At the DFT-HSE06 level, BaCu₂P₂S₆ (space group P1̄, No. 2) shows a calculated band-gap energy of 2.96 eV.
At the DFT-HSE06 level, C₈H₅N₅ (space group P1̄, No. 2) shows a calculated band-gap energy of 4.36 eV.
At the DFT-HSE06 level, KAlH₂ (space group Cmcm, No. 63) shows a calculated band-gap energy of 1.77 eV.
According to DFT-HSE06, In₂MoSbO₈ (space group Cmmm, No. 65) has a calculated band-gap energy of 2.67 eV.
At the DFT-r2SCAN level, Ce₉Ni₂₆P₁₂ (space group P6̄m2, No. 187) shows a calculated band-gap energy of 0.00 eV.
According to r²SCAN+rVV10, Tl₃YAc₂Se₆ (space group C2/m, No. 12) has a calculated band-gap energy of 1.84 eV.
According to DFT-HSE06, AgMn5Cl12 (space group C2/m) has a calculated band-gap energy of 0.98 eV.
According to DFT-HSE06, Sr₃MgSi₂O₈ (space group P3̄m1, No. 164) has a calculated band-gap energy of 6.58 eV. Measurements on Sr3MgSi2O8 (monoclinic P21/a, P21/c) find a band gap of 5.96 eV (powder, diffuse reflectance spectroscopy).